At the DFT-HSE06 level, a (100)-oriented SnAg2S2Se surface (Cmc21, orthorhombic) (18.3 Å thick film) shows an electron affinity of 4.32 eV. At the r2SCAN+D3(BJ) level, a sheet of Ga4In2Te3S3 (Cm, monoclinic) (layer count 2) (remark: doubtful) shows an electron affinity of 4.50 eV. At the LAK level, a sheet of MoTe2 (P-6m2) (4 layers) shows an electron affinity of 3.76 eV. When MoTe2 (P63/mmc) is measured, the electron affinity is 4.14 eV (film, 5.6 nm, UPS valence edge combined with the Tauc gap). At the DFT-HSE06 level, a (100)-oriented MgCs2Br4 surface (I4/mmm, tetragonal) (13.4 Å thick film) shows an electron affinity of 1.81 eV. At the DFT (LDA) level, a (001)-oriented ScSbO4 surface (P21/c, monoclinic) (7.9 Å thick film) shows an electron affinity of 4.90 eV. According to DFT-r2SCAN, a (010)-oriented Zn2Mg2S3Te surface (Cm, monoclinic) (4.0 Å thick film) has an electron affinity of 2.86 eV. At the DFT-r2SCAN level, a (100)-oriented ZnHg2CdS4 surface (I-42m, tetragonal) (8.6 Å thick film) shows an electron affinity of 5.24 eV. At the HSEsol level, the (110) surface of Cu2CdSiS2Te2 (Fmm2) (11.5 Å film) shows an electron affinity of 3.98 eV. At the DFT (LDA) level, a (11-20)-oriented ordered Sn0.25Ge0.75 surface (R3m, rhombohedral) (8.3-Å-thick slab passivated with hydrogen) shows an electron affinity of 3.73 eV. At the HISS level, a sheet of CrLiBr4 (P2/m, monoclinic) (thickness 1 layer) shows an electron affinity of 4.92 eV. At the sX-LDA level, a (110)-oriented ordered In0.5Al0.5Bi surface (I-42d, tetragonal) (9.3 Å thick film) shows an electron affinity of 3.87 eV. According to DFT-r2SCAN, the (101) surface of α-TeO2 (P41212) (12.2 Å film) has an electron affinity of 3.29 eV. At the DFT-r2SCAN level, the (100) surface of In2Ga3P5 (I-4m2) (5.9 Å film) shows an electron affinity of 4.80 eV. At the DFT-r2SCAN level, a neutral S vacancy (site 1 of 3) in a sheet of Bi5SbS3Te6 (30-atom cell) (remark: doubtful: the cells may differ in a second way, such as a distortion that only some of them made, so their differences needn't come from the stated change) shows an electron affinity of 4.13 eV. At the BEEF-vdW level, a (010)-oriented ordered Cd0.5Zn0.5O surface (Cmc21, orthorhombic) (19.0 Å thick film) shows an electron affinity of 5.53 eV. At the DFT-PBEsol level, a (010)-oriented GaIn4P4As surface (Imm2, orthorhombic) (8.2 Å thick film) shows an electron affinity of 4.03 eV.